Benchmark for CeRhAl4Si2 (P4/mmm)

Band gap. Calculations give 0.00 eV with DFT-PBE and 0.00 eV with DFT-r2SCAN. Experiment gives 0 eV (a metal, no gap).